First-principles data

WSi₃C₄ (Amm2), -1.5% biaxial strain in the (001) plane by HSE12s -> density of states within about 0.2 eV of the Fermi level 0.137 states/eV per atom, energy relative to the unstrained cell 6.270 meV/atom, mean in-plane stress, positive in tension -6.225 GPa
Mg3SSe2 (Immm), at 10 GPa by HSE06 hybrid DFT -> theoretical band gap 3.1 eV
Ag5Sn (R32), +3.6% biaxial strain in the (10-10) plane, other dimensions held by PET-OMAD-S (machine-learned potential) (remark: without LO-TO splitting) -> top optical phonon 130 cm⁻¹
Cd2Ag3 (Immm), -1.5% uniaxial strain along [001] by LDA (VWN) -> density of states within about 0.2 eV of the Fermi level 0.278 states/eV per atom
rhombohedral perovskite AlLaO₃, -3% biaxial strain in the (0001) plane by DFT (PBEsol) -> volume 10 Å³ per atom [measured: unstrained AlLaO3 (R-3c): volume = 10.85 Å³/atom (diffraction)]
Al₄Ga₃InSb₈ (R3m) by DFT (PBEsol) -> density 4.931 g/cm³, mean distance to the nearest neighbour 2.664 Å, lattice constant a 4.376 Å, lattice constant c 85.64 Å, mean distance from the Sb site to its 4 nearest neighbours 2.679 Å
NiSi (C2/m) by HSE06 hybrid DFT -> theoretical band gap 0.0 eV [measured: NiSi (Pnma): band gap = 0 eV (a metal, no gap)]
SnHfO₄ (P-42₁m) by HSE06 hybrid DFT -> theoretical band gap 4.4 eV
SnV (I4/mmm) by vdW-DF3-opt1 -> density of states within about 0.4 eV of the Fermi level 0.729 states/eV per atom
Ge₄SSe₂Te (Cmmm) by PET-OMat-S (machine-learned potential) -> energy of formation -0.2 eV per atom
CdMgTeS (Pm), +3.6% shear strain between [001] and [010] by DFT (PBEsol) -> theoretical band gap 1.1 eV
Hf2SnSe6 (P-3m1), +1.5% biaxial strain in the (0001) plane by HSE06+D3 -> volume 27 Å³ per atom
L11 PtCu (R-3m), at 9 GPa by DFT (PBEsol) (remark: without LO-TO splitting) -> top optical phonon 268 cm⁻¹
GaScCu₂Se₄ (I-42m) by DFT (PBEsol) -> mean electron mass 0.74 electron masses
CaPd2PSi (I4mm), on the lattice of CaPd2PAs by DFT (PBEsol) -> resistivity from phonons at 300 K (in the basal plane) 41.85 μΩ cm, resistivity from phonons at 300 K (along c) 18.33 μΩ cm, electron-phonon coupling constant λ 0.496, electrons' mean free path at 300 K 5.727 nm
SmNi2P2 (Fmmm), +1% biaxial strain in the (001) plane by SevenNet-l3i5 (machine-learned potential) -> volume 15 Å³ per atom